BaMgB8 in P4mm was studied in r²SCAN, where its density equals 3.84 g/cm3, its decomposition energy (negative if stable) equals 134 meV/atom, its cohesive energy equals 5.60 eV/atom and its DOS at the Fermi level equals 0.09 per eV per atom.

MnFeGa2 in Pmmm was studied in r²SCAN, where its max. atomic moment equals 3.36 μB, its saturation magnetization equals 0.00 T, its absolute value of the spin polarization at EF equals 0.00 % and its energy change from FM to the most stable non-FM ordering equals -73 meV per magnetic atom.

monoclinic MgAl2Se4 in P2, monoclinic was studied in r2SCAN+rVV10, where its E_form equals -1.04 eV/atom.

Within r2SCAN+U, rhombohedral NaMnAlO3 in R3m, rhombohedral is found to have a K0 of 131 GPa.

Within r2SCAN+U, monoclinic SrMnGeO5 in C2/m, monoclinic is found to have a mean atomic volume of 11.6 Å^3/atom.

trigonal NaMnNbO3 in P3m1, trigonal was studied in r2SCAN+U, where its mean atomic volume equals 11.4 Å^3/atom.

Within r²SCAN, tetragonal ZrRuO4 in I41md, tetragonal is found to have a density of 6.03 g/cm3, a decomposition energy (negative if stable) of 123 meV/atom and a cohesive energy of 6.24 eV/atom.

Within r2SCAN+rVV10, monoclinic YNbPd2Se5 in P21/c, monoclinic (remark: the magnetic order is undecided) is found to have a magnetic moment per atom of 0.00 μ_B/atom.

hexagonal CdMoS2 in P-6m2, hexagonal was studied in r²SCAN, where its magnetic moment per atom equals 0.00 μ_B/atom.

Within r²SCAN, triclinic BaZnW2Te6 in P1, triclinic is found to have an E_form of -0.51 eV/atom.

orthorhombic Ga2O2(SeO3) in Pbcm, orthorhombic was studied in r2SCAN+rVV10, where its calculated Eg (direct) equals 3.89 eV.

orthorhombic Y4GaN5 in Cmcm, orthorhombic was studied in r²SCAN, where its mean atomic volume equals 14.3 Å^3/atom.

monoclinic CuHfF2 in P2/c, monoclinic was studied in r²SCAN, where its density equals 8.93 g/cm3, its decomposition energy (negative if stable) equals 91 meV/atom, its cohesive energy equals 5.53 eV/atom and its DOS at the Fermi level equals 0.14 per eV per atom.

Fe2AlO4 spinel in Fd-3m, cubic was studied in r2SCAN+U, where its energy by which the lowest altermagnetic ordering is favored over its best non-AM competitor equals -9.7 meV per magnetic atom.

cubic CoNi2Cu in Fm-3m, cubic was studied in r²SCAN, where its E_form equals 0.09 eV/atom.

BaTi2O4 in Cm was studied in r2SCAN+U, where its mean atomic volume equals 12.9 Å^3/atom.

The (101) surface of tetragonal MnGeSb2 in I-42d, tetragonal was studied in r2SCAN+rVV10 (remark: perhaps lowered by a distortion), where its surface energy σ equals 0.72 J m⁻².

monoclinic ZrO(NO3)2 in C2/c, monoclinic was studied in r2SCAN+rVV10, where its magnetic moment per atom equals 0.00 μ_B/atom.

rhombohedral Ta2O3 in R-3, rhombohedral was studied in r²SCAN, where its mean atomic volume equals 13.6 Å^3/atom.

tetragonal Sc2AlSi2 in P4/mbm, tetragonal was studied in r²SCAN, where its K0 equals 108 GPa.

tetragonal GaGeRuO6 in P42nm, tetragonal was studied in r²SCAN, where its max. atomic moment equals 1.54 μB, its saturation magnetization equals 0.00 T and its energy change from FM to the most stable non-FM ordering equals -24 meV per magnetic atom.

LuMn2GaGe in I4mm was studied in r²SCAN, where its density equals 8.11 g/cm3, its cohesive energy equals 3.98 eV/atom and its DOS at the Fermi level equals 0.489 per eV per atom.

Within r²SCAN, hexagonal Mo2FeRu2Si in P-6m2, hexagonal is found to have a K0 of 233 GPa.

rhombohedral Li2Hf2RhPtAlSn in R3m, rhombohedral was studied in r²SCAN, where its E_form equals -0.85 eV/atom.

monoclinic Co4Sn5 in C2/m, monoclinic was studied in r²SCAN (remark: the magnetic order is undecided), where its max. atomic moment equals 1.56 μB and its energy change from FM to the most stable non-FM ordering equals -2 meV per magnetic atom.

Within r²SCAN, tetragonal ZnIn2S4 in I-4, tetragonal is found to have an elastic shear modulus of 21 GPa and an elastic modulus (E) of 53 GPa.

hexagonal Zr5C4Sb in P63/mmc, hexagonal was studied in PBEsol, where its E_form equals -0.92 eV/atom.

ScZr2O3 in P-62m was studied in r²SCAN, where its mean atomic volume equals 12.8 Å^3/atom.

Within r²SCAN, cubic KClO3 in I-43m, cubic is found to have a calculated Eg (direct) of 5.88 eV. When KClO3 (P21/m) is measured, the band gap is 8.0 eV (reflection and photoemission yield spectra).

triclinic Mg3Pd5Ti3O19 in P-1, triclinic was studied in r2SCAN+U, where its E_form equals -1.81 eV/atom.

Within r²SCAN, Mn3SnB in Pm-3m is found to have a K0 of 75 GPa.

rhombohedral Bi2O3 in R-3c, rhombohedral was studied in DD-RSH-CAM with spin-orbit coupling, where its calculated energy by which the lowest direct gap exceeds the band gap with the DD-RSH-CAM functional equals 0.37 eV.